| Crystal | Symmetry | System | experimental value | Method | Remark | Result |
|---|---|---|---|---|---|---|
| Hg4SSe3 | P3m1 | - | - | Stillinger-Weber (force field) | - | volume per atom 27 Å³/atom |
| HfPdNi2Si4 | Pm | - | - | r2SCAN | - | reflectivity R(λ = 589 nm) 52.89 %; index of refraction at 589 nm 3.118; extinction coefficient k at 589 nm 3.085; index of refraction at 193 nm 1.775; extinction coefficient k at 193 nm 2.395 |
| MnS | R-3m | on the lattice of MnSe | - | PBEsol | - | mean nearest-neighbour distance 2.649 Å; avg. NN distance at the S site (6 neighbors) 2.649 Å |
| Mn2GeBr6 | P-31m | - | - | rev-vdW-DF2 | - | volume per atom 27 Å³/atom |
| HfV8Mo2W | P3m1 | pressure: 10 GPa | - | r2SCAN | - | volume per atom 14 Å³/atom |
| MnH12TeO9 | R3 | at 3 GPa | - | HSE06 | doubtful: two programs disagree under PBEsol | lattice parameter c 8.584 Å; avg. NN distance at the Mn site (6 neighbors) 2.173 Å |
| C2H7ClN4O5 | P21/c | pressure: 6 GPa | - | HSE06+D3(BJ) | - | computed smallest direct gap 6.509 eV |
| Al2SeS | Cm | - | - | rev-vdW-DF2 | - | lowest ω_opt(Γ) (< 0 if imaginary) 138.1 cm-1 |
| InGa2Te3 | C2/m | - | - | rev-vdW-DF2 | - | conduction-band effective mass 0.13 m0 |
| MgZn2O3 | P3m1 | uniaxially strained by +2.4% along [11-20] | - | r2SCAN | - | energy relative to the unstrained structure 2.571 meV/atom; applied uniaxial stress (σ > 0 for tension) 2.892 GPa |
| NiGe | C2/m | (001) in-plane biaxial strain of +1% | unstrained NiGe (Pnma): volume = 13.40 Å³/atom (diffraction) | HSE06 | - | volume per atom 13 Å³/atom |
| ZnO2 | Fm-3m | - | - | TASK | - | density of electronic states g(E) within roughly 0.2 eV on either side of the Fermi level 1.145 states/eV per atom; mean Fermi velocity ⟨v_F⟩ 3.107 10⁵ m/s |
| Hf6CuTeSe | P-6 | - | - | LDA | - | density of electronic states g(E) within roughly 0.2 eV on either side of the Fermi level 0.503 states/eV per atom |
| CuNi5Al2 | I4/mmm | - | - | PET-OMat-S (machine-learned potential) | - | elastic stiffness coefficient c44 126.7 GPa; Poisson's ratio (Hill) 0.298; polycrystalline P-wave velocity 6.209 km s⁻¹; polycrystalline transverse sound velocity 3.332 km s⁻¹; θ_D^el 492.7 K |
| ordered Sn0.5Ge0.5 | Amm2 | uniaxially strained by -1% along [100] | - | r2SCAN | - | density of electronic states g(E) within roughly 0.2 eV on either side of the Fermi level 0.369 states/eV per atom; applied uniaxial stress (σ > 0 for tension) -0.737 GPa |
| Ni2CoTaO6 | R3 | - | - | AM05 | - | net spin moment 0.4 μB/atom |
| NpBr3 | P63/m | (0001) in-plane biaxial strain of +0.8% | - | CHGNet 0.3.0 (machine-learned potential) | doubtful: it relaxed to a cell whose proportions differ from the given one's by over 8% | energy relative to the unstrained structure 0.181 meV/atom; avg. in-plane stress (+ = tension) 0.103 GPa |
| ordered Sr0.5Ca0.5CrO4 | I-4m2 | - | - | HSE06 | - | computed smallest direct gap 3.929 eV; G_H 25.21 GPa; VRH-averaged elastic modulus E 67.06 GPa; elastic stiffness coefficient c11 118.7 GPa; elastic stiffness coefficient c12 16.64 GPa; elastic stiffness coefficient c13 41.08 GPa |
| ordered Si0.5Ge2.5N4 | Pm | [001], [010] shear strain component = +5.4% | - | LDA | - | computed energy gap 2.7 eV |
| Ba4W2SO7 | C2/m | - | - | HSE06 | - | ΔE_f -2.2 eV atom⁻¹ |
| MnPtCoGe | F-43m | - | - | PBEsol | doubtful: the cell is unstable against strain in DFT | elastic stiffness coefficient c11 108.6 GPa; elastic stiffness coefficient c12 230.0 GPa; elastic stiffness coefficient c44 67.00 GPa |
| Mg3Y3ZnSi2 | P-62m | - | - | HSE06 | doubtful: it includes the strain energy of another functional's geometry | ΔE_f -0.6 eV atom⁻¹ |
| Y3Pd4As4 | Immm | - | - | PET-OMat-S (machine-learned potential) | - | ΔE_f -1.0 eV atom⁻¹ |
| CrGaB2O6 | R-3 | +2.25% uniaxial strain along [0001] | - | WC | - | net spin moment 0.3 μB/atom |
| Ni5Co2Sn | I4/mmm | - | - | LDA | - | density of electronic states g(E) within roughly 0.2 eV on either side of the Fermi level 1.070 states/eV per atom; spin polarization P close to the Fermi level -52.62 %; max. atomic spin moment m_s 1.550 μB |
| Ba2Cu2AsSbF2 | P4mm | -2.4% biaxial strain in the (001) plane | - | r2SCAN | - | volume per atom 21 Å³/atom |
| KAu2AsO4 | I222 | - | - | HSE12s | - | computed energy gap 1.4 eV |
| YAu2Zn5 | Immm | (001) in-plane biaxial strain of -1.5% | - | r2SCAN | - | density of electronic states g(E) within roughly 0.2 eV on either side of the Fermi level 0.331 states/eV per atom; energy relative to the unstrained structure 3.024 meV/atom; avg. in-plane stress (+ = tension) -1.768 GPa |
| In2Sc3AlN6 | Pm | - | - | WC | - | volume per atom 11 Å³/atom |
| Ta2MnS2Se4 | P3m1 | FM | - | rev-vdW-DF2 | - | ΔE_f -0.7 eV atom⁻¹ |
| C12H12Br4CuN2 | P-1 | - | - | r2SCAN+D3(BJ) | - | distance from Cu to its farthest first-shell neighbor 2.451 Å |
| CdAlPTe | R3m | - | - | PBEsol | - | hole effective mass m_h* harmonically averaged over directions 0.209 m0; G_H 25.11 GPa; VRH-averaged elastic modulus E 65.92 GPa; elastic stiffness coefficient c11 93.72 GPa; elastic stiffness coefficient c12 37.09 GPa |